{"formula": "Nb3GaN", "sg": "Cmcm, orthorhombic", "xc": "SCAN+rVV10", "remark": "doubtful: it includes the strain energy of another functional's geometry", "formation energy [eV/atom]": -0.87}
{"formula": "GeSe2", "sg": "R-3m, rhombohedral", "case": "with the lattice vectors of HfSe2", "xc": "vdW-DF-cx", "electronic density of states near the Fermi level (within about 0.2 eV) [states/eV per atom]": 0.534, "average electron speed at the Fermi level [10⁵ m/s]": 2.959}
{"formula": "C13H11Br2N2Sb", "sg": "Cm, monoclinic", "case": "+1.6% isotropic strain within the (001) plane", "xc": "DFT-HSE06", "calculated lowest direct bandgap [eV]": 2.998, "elastic strain energy [meV atom⁻¹]": 0.079, "avg. in-plane stress (+ = tension) [GPa]": 0.078}
{"formula": "BaCa3Au6Cu2", "sg": "R3m", "xc": "DFT-PBEsol", "formation energy [eV/atom]": -0.48}
{"formula": "NbMoSi", "sg": "Pnma", "case": "at 15 GPa", "xc": "vdW-DF2", "electronic density of states near the Fermi level (within about 0.4 eV) [states/eV per atom]": 0.651}
{"formula": "CH6N3O4Re", "sg": "P-1", "case": "at 2 GPa", "xc": "r2SCAN+D3(BJ)", "calculated bandgap energy [eV]": 3.56}
{"formula": "Fe10Si", "sg": "C2/m, monoclinic", "case": "in the ferromagnetic phase", "xc": "DFT-r2SCAN", "magnetization M [μB per atom]": 2.29}
{"formula": "SbGaF6", "sg": "R-3", "xc": "r2SCAN+D3(BJ)", "remark": "doubtful", "harmonic average of the effective mass of holes over crystal directions [m_e]": 2.659}
{"formula": "V3Mo3RhGa", "sg": "R3", "xc": "PET-OMat-S (machine-learned potential)", "formation energy [eV/atom]": -0.21}
{"formula": "Ba2TiSnO6", "sg": "Fm-3m, cubic", "case": "-2.25% isotropic strain within the (001) plane", "xc": "AM05", "calculated bandgap energy [eV]": 2.87}
{"formula": "CaZrSe3", "sg": "Pnma, orthorhombic", "case": "with the lattice vectors of SrZrSe3", "xc": "DFT-PBEsol", "remark": "doubtful: the gap is so narrow that the bands may be inverted", "harmonic average of the effective mass of holes over crystal directions [m_e]": 0.647}
{"formula": "PdIn2F5", "sg": "P4/mmm, tetragonal", "case": "+1% isotropic strain within the (001) plane", "xc": "DFT-r2SCAN", "strain component in the direction normal to (001) [%]": -0.276}
{"formula": "Ge8Si7C", "sg": "R3m, rhombohedral", "xc": "DFT-PBEsol", "V/N [Å³/atom]": 20.2}
{"formula": "Cs2LiAgBr2Cl2", "sg": "Pmm2, orthorhombic", "xc": "PET-OMat-S (machine-learned potential)", "V/N [Å³/atom]": 33.9}
{"formula": "Heusler Ni2CuSn", "xc": "HSEsol", "electronic density of states near the Fermi level (within about 0.2 eV) [states/eV per atom]": 0.357, "average electron speed at the Fermi level [10⁵ m/s]": 9.302}
{"formula": "NaLaZr2O6", "sg": "R3, rhombohedral", "xc": "SevenNet-0+D3(BJ) (machine-learned potential)", "single-crystal elastic constant C44 [GPa]": 57.64, "VRH Poisson's ratio": 0.301, "isotropic aggregate V_P [km/s]": 6.309, "shear sound speed (polycrystalline) [km/s]": 3.368, "Debye temperature from elastic constants [K]": 467.5}
{"formula": "C7H11NO5", "sg": "P-1", "case": "-1% uniaxial strain along [010]", "observed": "unstrained C7H11NO5 (P-1): volume = 9.05 Å³/atom (295 K, diffraction)", "xc": "r2SCAN+D3(BJ)", "V/N [Å³/atom]": 8.5}
{"formula": "Fe4IrGa5", "sg": "P4/mmm, tetragonal", "xc": "SevenNet-l3i5 (machine-learned potential)", "lowest optical-branch frequency at the BZ center (negative for an imaginary mode) [cm^-1]": 53.13}
{"formula": "Sc4Ni6SiGe", "sg": "P-3m1", "case": "-1.6% uniaxial strain along [11-20]", "xc": "DFT-PBEsol", "electronic density of states near the Fermi level (within about 0.4 eV) [states/eV per atom]": 0.606, "elastic strain energy [meV atom⁻¹]": 2.705, "uniaxial stress (tension positive) [GPa]": -4.064}
{"formula": "RbBaAs", "sg": "P-62m", "xc": "DFT-PBEsol", "formation energy [eV/atom]": -0.63}
{"formula": "In4AsSb3", "sg": "I-42m, tetragonal", "xc": "DFT-r2SCAN", "Hill shear modulus [GPa]": 23.66, "modulus of elasticity (Hill average) [GPa]": 60.65, "single-crystal elastic constant C11 [GPa]": 67.51, "single-crystal elastic constant C12 [GPa]": 35.76, "single-crystal elastic constant C13 [GPa]": 35.86, "single-crystal elastic constant C33 [GPa]": 67.19}
{"formula": "Xe", "sg": "Fm-3m, cubic", "observed": "Xe (solid, Fm-3m): band gap = 9.3 eV (55 K)", "xc": "DD-r2SCANH", "calculated bandgap energy [eV]": 10.07}
{"formula": "HfSiC2", "sg": "P-4m2, tetragonal", "xc": "DFT-r2SCAN", "formation energy [eV/atom]": -0.12}
{"formula": "Ni5Ge", "sg": "C2/m", "xc": "MACE-MPA-0 (machine-learned potential)", "remark": "without LO-TO splitting", "ω_max(Γ) [cm^-1]": 272}
{"formula": "HfS3", "sg": "Cmcm, orthorhombic", "case": "-1% isotropic strain within the (010) plane", "xc": "PET-MAD-S 1.6+D3(BJ) (machine-learned potential)", "V/N [Å³/atom]": 20.4}
{"formula": "K2SeCl2Br4", "sg": "I4/m", "xc": "DFT-HSE06", "formation energy [eV/atom]": -1.02}
{"formula": "NaFeO3", "sg": "R-3, rhombohedral", "xc": "DFT-PBEsol", "calculated lowest direct bandgap [eV]": 0.807}
{"formula": "V8Ge", "sg": "I4/mmm, tetragonal", "xc": "DFT-PBEsol", "V/N [Å³/atom]": 13.1}
{"formula": "C8H8BrNO2", "sg": "P21", "case": "at 4 GPa", "xc": "DFT (LDA)", "calculated bandgap energy [eV]": 2.18}
{"formula": "C6H10Cl4N4Pt", "sg": "P-1, triclinic", "xc": "rVV10", "calculated bandgap energy [eV]": 2.04}
{"formula": "TiIrCoCu", "sg": "F-43m, cubic", "xc": "MS-PBEl", "magnetization M [μB per atom]": 0.22}
{"formula": "IrGe4", "sg": "P3_121, trigonal", "case": "uniaxially strained by -1% along [11-20]", "xc": "DFT-HSE06", "electronic density of states near the Fermi level (within about 0.4 eV) [states/eV per atom]": 0.165, "elastic strain energy [meV atom⁻¹]": 0.792, "uniaxial stress (tension positive) [GPa]": -1.548}